- Pb7SSe5Te (R3m), +3% uniaxial strain along [0001]: DFT (PBEsol) volume 28.9 Å³ per atom
- TiZr3Ni4 (Pmmm, orthorhombic): r2SCAN meta-GGA volume 15.6 Å³ per atom
- Fe8Co (I4/mmm): GAM volume 12.1 Å³ per atom
- Ti4NbW3Cu4 (Pmm2): r2SCAN meta-GGA volume 14.8 Å³ per atom
- Ni2GeO4 (Fd-3m), +1.5% uniaxial strain along [110]: DFT (PBEsol) volume 9.9 Å³ per atom
- Ti2VW3 (P4/mmm, tetragonal): r2SCAN+SOC volume 15.4 Å³ per atom
- Mg2Sc3AlO8 (R-3m): SevenNet-l3i5 (machine-learned potential) volume 11.6 Å³ per atom
- cubic gallium antimonide: PET-OMat-S (machine-learned potential) volume 30.0 Å³ per atom
- Al3BAs3Sb (Amm2, orthorhombic): r2SCAN meta-GGA volume 21.9 Å³ per atom
- RbKBa2P2 (P-4m2, tetragonal): PET-OMat-S (machine-learned potential) volume 38.9 Å³ per atom
- antimony sulfobromide (P3m1, trigonal): r2SCAN+D3(BJ) volume 28.1 Å³ per atom; vs measured: SbSBr (Pnma): volume = 26.75 Å³/atom (diffraction)
- Cd2HgZnSe4 (Pm): PET-OMat-S (machine-learned potential) volume 28.5 Å³ per atom
- Sn7Ge5C2 (Cm, monoclinic): r2SCAN meta-GGA volume 24.7 Å³ per atom
- Cs2BaClI3 (Immm, orthorhombic): r2SCAN0 volume 55.9 Å³ per atom
- tungsten dioxydibromide (P4/mmm, tetragonal): mBEEF volume 24.7 Å³ per atom
- MoH3F3 (R3m, rhombohedral), at 8 GPa: rev-vdW-DF2 volume 7.8 Å³ per atom
- Ag4Sn (C2/m), +2.4% biaxial strain in the (100) plane: HSE06 hybrid DFT volume 18.9 Å³ per atom
- TaNb2Ni2Al7 (Cm), at 16 GPa: DFT (PBEsol) volume 13.6 Å³ per atom
- calcium metatantalate (P4/mmm, tetragonal): DFT (PBEsol) volume 13.4 Å³ per atom; vs measured: CaTa2O6 (Pnma): volume = 12.41 Å³/atom (diffraction)
- Co2Pd3Mn4 (C2/m, monoclinic): DFT (PBEsol) volume 13.0 Å³ per atom
- InAlSe2 (C2/c, monoclinic): r2SCAN meta-GGA volume 27.3 Å³ per atom
- SiSn (P-3m1, trigonal), uniaxial [11-20] strain of -1%: r2SCAN meta-GGA volume 27.0 Å³ per atom
- Co3Ru7 (C2/m, monoclinic): DFT (PBEsol) volume 12.4 Å³ per atom
- LuIrAl (P-62m, hexagonal), biaxial ε_∥ = -3.6%, (0001) plane: PET-OMAD-S (machine-learned potential) volume 17.4 Å³ per atom
- FeIn5 (I4/mcm, tetragonal): HSE06 hybrid DFT volume 24.1 Å³ per atom
- CH4N2Se (Pmc2_1, orthorhombic): HSE06+D3 volume 12.0 Å³ per atom
- IrAlO4 (I41md): DFT (PBEsol) volume 9.8 Å³ per atom
- Ca2Ni3As (R-3m, rhombohedral): PET-OMat-S (machine-learned potential) volume 16.1 Å³ per atom
- MgZnC (F-43m, cubic): r2SCAN meta-GGA volume 12.1 Å³ per atom
- Na2Li4Ac2BiSb3 (Cm, monoclinic): DFT (PBEsol) volume 25.5 Å³ per atom
- copper zinc germanium sulfide (Ama2, orthorhombic): MACE-MPA-0 (machine-learned potential) volume 19.1 Å³ per atom
- Li3AuF6 (R3): r2SCAN meta-GGA volume 10.5 Å³ per atom